First-principles data

- Mn2Pb2S3Te (Pm): PBEsol+U+SOC (remark: not the ground state) net moment 1.25 μB per atom
- Cd2MnI5Cl (Cm), +3% uniaxial strain along [100]: MVS net moment 0.56 μB per atom
- CrS (P63/mmc): DFT (LDA) (remark: not the ground state; doubtful: it relaxed to a cell whose proportions differ from the given one's by over 8%) net moment 0.00 μB per atom
- Fe6SbSi (P4/mmm): DFT-PBEsol net moment 1.29 μB per atom
- Al6MoWCo4 (I4/mmm): hybrid DFT (HSE06) net moment 0.25 μB per atom
- CrCoCu2O4 (C2/m), -1.2% equibiaxial strain in (001): hybrid DFT (HSE06) net moment 0.00 μB per atom
- GdIrSi3 (I4mm): PBEsol+SOC net moment 1.36 μB per atom
- EuC2 (I4/mmm), +3% biaxial strain in the (001) plane: DFT-PBEsol net moment 2.26 μB per atom [experimental value: unstrained EuC2 (C2/c): saturation moment per atom 2.233 μB (ceramic, 2.5 K, vibrating sample magnetometry up to 14 T)]